NaCrSe2 (space group R-3m) / WC / total magnetic moment per atom: 0.75 μB per atom [experimental value: saturation moment per atom = 0.75 μB (single crystal, in a saturating field, 2 K, SQUID magnetometry)]
MgGe2O5 (space group P-1) / MACE-MPA-0 (machine-learned potential) / bulk modulus: 138 GPa
Ti2Rh (space group I4/mmm), [001] axis strained uniaxially by +3% / SevenNet-l3i5 (machine-learned potential) / atomic volume: 15.6 Å³ per atom
Cu6Hf2TiAs6 (space group P-31m) / DFT-PBEsol / theoretical E_gap: 0.00 eV
PtAg7 (space group Fm-3m) / vdW-DF-cx (remark: doubtful: it includes the strain energy of another functional's geometry) / ΔEf: -0.01 eV per atom
C14H10Cl4FeO2S7 (space group P-1), pressure: 4 GPa / TASK / largest on-site spin moment: 4.006 Bohr magnetons
KNp2Te6 (space group Immm) / hybrid DFT (HSE06) / largest on-site spin moment: 3.183 Bohr magnetons
TaCl3Br (space group C2/m) / SCAN / theoretical minimum direct band gap: 1.423 eV